compound, symmetry, system, method, remark, result, measured
In3Ga4AlTe8, No. 156, -, PBE+D3(BJ), doubtful: the gap is so narrow that the bands may be inverted, electron effective mass 0.29 m_e, -
trigonal Te, P3121, -, PBEsol+D4, without LO-TO splitting, highest phonon wavenumber at q = 0 (without LO–TO splitting) 126 1/cm, "highest zone-centre phonon = 141.2 cm⁻¹ (powder, Raman)"
EuSrTi2O6, P4/mmm, -, DFT (PBEsol), -, magnetization M 0.68 μB per atom, -
MgGa2As2, No. 65, -, DFT-LDA, -, mean atomic volume 19.5 A^3/atom, -
ordered InAs0.5P0.5, No. 156, "(0001) biaxial strain, ε = +1%", B3PW91, -, calculated VBM–CBM gap 0.95 eV, -
dimolybdenum nitride (Mo2N), No. 162, -, DFT-LDA, -, "near-Fermi-level density of states (DOS, window half-width ≈ 0.2 eV) 0.630 states/eV per atom", -
BaPt5, No. 191, "(11-20) biaxial strain, ε = +1%", DFT (PBEsol), -, εzz (z normal to the (11-20) plane) -1.001 %, -
Al4P2AsSb, No. 25, pressurized to 3 GPa, DFT (PBE), -, mean atomic volume 22.7 A^3/atom, -